Simulation summary

1. monoclinic Sn₃GeSe₄ (space group Cm, no. 8), free-standing 2D crystal, 1 ML: rev-vdW-DF2 calculated smallest valence-to-conduction band gap at the same k-point 0.650 eV
2. rhombohedral Ga₂TeSe (space group R3m, no. 160), free-standing 2D crystal, thickness of 3 layers: PBE+D3(BJ) calculated smallest valence-to-conduction band gap at the same k-point 0.640 eV; vs experimental value: GaTe0.5Se0.5 (alloy, monoclinic, C2/m): band gap 1.8 eV (nanostructure, photoluminescence)
3. 2H-SnS2 (space group P-3m1), sheet, 1 layer: HSE06@PBE calculated smallest valence-to-conduction band gap at the same k-point 2.669 eV; vs experimental value: bulk SnS2 (CdI2 type (C6), P-3m1): smallest direct gap 2.88 eV (direct transition, optical absorption)
4. stishovite (silica) (space group P4₂/mnm, no. 136): HSE06@PBE calculated smallest valence-to-conduction band gap at the same k-point 7.695 eV; vs experimental value: optical gap 8.75 eV (single crystal, 290 K, optical absorption threshold)
5. ZnSiN2 (space group R3m), (11-20) surface, 9.3 Å film: HSE06@PBE calculated smallest valence-to-conduction band gap at the same k-point 2.479 eV
6. Cs2SnBr2I4 (space group Imm2), (110) surface, 6.9 Å film: PBE calculated smallest valence-to-conduction band gap at the same k-point 0.915 eV; vs experimental value: Cs2SnBr2I4 (alloy, Fm-3m): band gap 1.4 eV (film, from diffuse reflectance spectra)
7. w-boron nitride(112̄0) slab, d_slab = 5.1 Å: HSE06@PBE calculated smallest valence-to-conduction band gap at the same k-point 5.442 eV; vs experimental value: BN (hexagonal (h-BN), P63/mmc): smallest direct gap 6.45 eV (film, doped, 300 K, photocurrent excitation spectroscopy)
8. PbSnSSe (space group R3m), (11-20) surface, 4.2 Å film: vdW-DF-cx calculated smallest valence-to-conduction band gap at the same k-point 1.422 eV
9. monoclinic WMoO₆ (space group Pm, no. 6), free-standing 2D crystal, thickness of 2 layers: LDA calculated smallest valence-to-conduction band gap at the same k-point 1.587 eV
10. ilmenite-type lithium niobate(0001) slab (space group R3̄, no. 148), d_slab = 4.7 Å: HSE06@PBE calculated smallest valence-to-conduction band gap at the same k-point 6.050 eV; vs experimental value: bulk LiNbO3 (R3c): smallest direct gap 4.3 eV (single crystal, 298 K, direct transition)
11. rhombohedral GeBi₂S₂Te₂ (space group R3m, no. 160): LDA (remark: doubtful: the gap is so narrow that the bands may be crossed or inverted) calculated smallest valence-to-conduction band gap at the same k-point 0.049 eV
12. LuCuNI (space group P3m1), (11-20) surface, 5.6 Å film: HSEsol calculated smallest valence-to-conduction band gap at the same k-point 2.148 eV
13. γ-stannous fluoride(001) slab, d_slab = 10.3 Å: HSE06 (remark: doubtful: the step to a band edge, which was taken from another method's bands, may not hold here) calculated smallest valence-to-conduction band gap at the same k-point 3.974 eV
14. α-Ga2O3 (space group R-3c): HSE06@PBE calculated smallest valence-to-conduction band gap at the same k-point 4.139 eV; vs experimental value: smallest direct gap 5.3 eV (α (corundum))
15. monoclinic MoSTe (space group Cm, no. 8), free-standing 2D crystal, 1 ML: PBE+D3(BJ) calculated smallest valence-to-conduction band gap at the same k-point 1.258 eV
16. AlN (space group Fm-3m), (110) surface, 8.6 Å film: PBEsol calculated smallest valence-to-conduction band gap at the same k-point 1.017 eV; vs experimental value: AlN (F-43m): smallest direct gap 5.93 eV (film, spectroscopic ellipsometry)